First-principles data

ordered GeS0.5Se1.5, nanosheet, at the lattice parameters of Sn2SSe3
functional: PBEsol
computed energy band gap: 0.2 eV

InAl3N4 [Pm], +4.5% biaxial strain in the (001) plane
functional: HSE06@PBE
computed energy band gap: 2.9 eV

double perovskite Ba2MoNiO6, at 4 GPa
functional: HSE06
computed energy band gap: 3.2 eV

GeSb2Te4, nanosheet
functional: HSE06@PBE
computed energy band gap: 0.8 eV

CoNbAl6 [C2/m]
functional: PBEsol
computed energy band gap: 0.0 eV

GeSc2Te4, nanosheet, +0.8% uniaxial strain along the shortest lattice vector
functional: HSE06
computed energy band gap: 1.3 eV

sphalerite TeZn, +1% (001) biaxial strain
functional: HSE06@PBE
computed energy band gap: 1.8 eV
experiment: unstrained TeZn (F-43m): band gap 2.39 eV (2 K)

WMoSe3Te [P3m1]
functional: HSE06@PBE
remark: doubtful: the step to a band edge, which was taken from another method's bands, may not hold here
computed energy band gap: 1.0 eV

trigonal ordered In0.5Ga0.5N [P3m1]
functional: GW (G0W0@PBE)
computed energy band gap: 0.5 eV
experiment: In0.5Ga0.5N (alloy, wurtzite, P63mc): band gap 1.75 eV (film, 295 K, optical absorption)

Al3Ni2 [P4/mmm]
functional: revTPSS
computed energy band gap: 0.0 eV

monoclinic ordered MoS0.25Se1.75 [Pm], -1.5% (001) biaxial strain
functional: HSE06@PBE
computed energy band gap: 1.3 eV

orthorhombic NO2SrTa [Pmc21]
functional: HSE06@PBE
computed energy band gap: 2.4 eV
experiment: NO2SrTa (I4/mcm): band gap 2.1 eV